Computed values

Formula; Space group; System; Functional; Remark; Result; experiment
orthorhombic PtSi(001) surface; -; 11.8 Å thin film; DFT (r2SCAN); -; work function 4.82 eV; PtSi (Pnma): work function 5.4 eV (approximate mid-value of reported values)
ScAlSe3; P3m1, no. 156; Pb_Al defect, 1 of 7 replaced; LAK; doubtful: it includes the strain energy of another functional's geometry; substitutional energy 2.02 eV; -
Nb3Ir; Pm-3n, no. 223; C_i^{0} defect, supercell of 32 atoms; DFT (r2SCAN); -; DOS within ~0.4 eV of EF 0.715 states/eV per atom; -
YRu2Si2; I4/mmm; (100) surface, 6.2 Å film; DFT (PBE); doubtful: it includes the strain energy of another functional's geometry; specific surface energy 2.18 J/m^2; -
ordered In0.5Al0.5P0.5Sb0.5(11-20) surface; P3m1, no. 156; 6.4 Å thin film; DFT (PBEsol); -; electron affinity (EA) 4.75 eV; -
TlAlPAs(11-20) surface; P3m1, no. 156; 12.3 Å thin film; DFT (PBEsol); -; specific surface energy 0.40 J/m^2; -
trigonal K1.5Na0.5CrO4; -; Sr_K defect (14-fold site), 1 of 6 replaced; DFT (PBE); -; substitutional energy -1.27 eV; -
ordered Hf0.5Zr0.5Cl4; P2, no. 3; -; SevenNet-l3i5+D3(BJ) (machine-learned potential); -; mean atomic volume 27.5 A^3/atom; -
ordered Si0.5Ge0.5; Imm2, no. 44; Bi_Ge defect, -1.2% (110) epitaxial strain, dopant fraction 1/16; GFN1-xTB (tight binding); -; computed energy gap between occupied and unoccupied states 0.000 eV; -
GeTe; -; two-dimensional crystal; DFT (PBE); -; E_vac − E_VBM 4.23 eV; -
AgAu2; Immm, no. 71; -; DFT (PBEsol); -; "a-axis lattice constant 2.854 angstrom; lattice parameter b 4.097 angstrom; c lattice constant 8.643 angstrom"; -
β-Si3N4; -; N_i^{0} defect, supercell of 28 atoms, under silicon-rich conditions; DFT (PBEsol); -; energy of formation 7.30 eV; -
Mn2Co21B6; Fm-3m; Pt substituting for Co (12-fold site), 1 in 21; DFT (PBEsol); -; "a-axis lattice constant 10.33 angstrom; ⟨d⟩ from the doped site to its 12 NNs 2.511 angstrom; change in average atomic volume 1.960 %"; -
Al6PAs5; Pm, no. 6; Mg_Al defect (site 5 of 6), 1 of 12 replaced; PET-OMAD-S (machine-learned potential); -; substitutional energy 0.64 eV; -
dhcp Al(10-10) surface; P63/mmc, no. 194; 4.9 Å thin film; DFT (PBE); -; work function 4.16 eV; Al (phase not stated): work function 4.28 eV (polycrystal or average over low-index faces)
S phase (MgCuAl2); -; (001) surface plane, 7.0 Å thin film; DFT-LDA; -; computed band gap 0.00 eV; -
ε-Cu3Sn(100) surface; Pmmn, no. 59; 4.3 Å thin film; DFT (PBEsol); doubtful; DOS within ~0.2 eV of EF 0.447 states/eV per atom; -
orthorhombic Ti3Sn(001) surface; -; 9.4 Å thin film; DFT (PBE); -; computed band gap 0.00 eV; -
orthorhombic FeS2; -; -; DFT (r2SCAN); -; "a-axis lattice constant 4.431 angstrom; lattice parameter b 5.400 angstrom; c lattice constant 3.379 angstrom"; a = 4.445, b = 5.425, c = 3.386 Å (diffraction, on the paper's own axes)
AuCuSn8; C222; (010) surface, 11.6 Å film; DFT (PBEsol); -; DOS within ~0.2 eV of EF 0.493 states/eV per atom; -
WC-type MoP(11-20) surface; -; 6.4 Å thin film; DFT (PBEsol); -; "average nearest-neighbour interatomic distance 2.392 angstrom; film thickness t from the outermost nuclear positions 5.050 angstrom; minimum distance between any two atoms 2.359 angstrom"; -
GaAlNP; P3m1, no. 156; Pb_Ga defect (next to 4 N), doped with 12.5% lead; hybrid DFT (HSE06); doubtful: the moment doesn't fit the electron count, so bands are partly filled on this k-mesh; "computed energy gap between occupied and unoccupied states 0.000 eV; net spin magnetic moment per cell 0.500 μ_B; maximum spin magnetic moment on a single atom 0.145 μ_B"; -
wurtzite CdSe; P63mc; (11-20) surface, 6.4 Å film; HSE06@PBE; -; electron affinity (EA) 3.82 eV; CdSe (P63mc): electron affinity 4.95 eV (approximate value)
YTh; P4/mmm, no. 123; -; TPSS; -; DOS within ~0.4 eV of EF 1.402 states/eV per atom; -
YOI; P4/nmm, no. 129; two-dimensional crystal, 1L; SevenNet-l3i5+D3(BJ) (machine-learned potential); -; cleavage energy Ecl 0.28 J/m^2; -
ZrRuNiSi2(100) surface; I-4m2, no. 119; 5.8 Å thin film; DFT (PBE); -; work function 4.45 eV; -
Mo4Se3STe4; -; sheet; DFT (PBE); -; "average nearest-neighbour interatomic distance 2.568 angstrom; thickness between the outermost atoms 3.539 angstrom; a-axis lattice constant 6.835 angstrom; mean nearest-neighbour (NN) distance of sulfur for a coordination number of 3 2.427 angstrom; mean nearest-neighbour (NN) distance of selenium for a coordination number of 3 2.563 angstrom"; -
ordered Sn0.75Ge0.25SSe; P3m1, no. 156; two-dimensional crystal, 1L; PBE+D3(BJ); doubtful; electron affinity (EA) 5.62 eV; -
AuHO2; Pmn21, no. 31; two-dimensional crystal, 1L; DFT-LDA; -; computed band gap 1.20 eV; -
MgO(001) surface; Fm-3m, no. 225; 12.6 Å thin film; hybrid DFT (HSE06); -; E_vac − E_VBM 6.37 eV; MgO (Fm-3m): ionisation energy 6.7 eV (MIES)
Hf3ZrNb2C3N3; Pm; -; DFT (PBEsol); -; mean atomic volume 11.5 A^3/atom; -
hexagonal-diamond Ge(10-10) surface; P63/mmc, no. 194; film thickness: 13.8 Å, termination: H; PBEsol+D3; -; computed min. direct gap 0.513 eV; -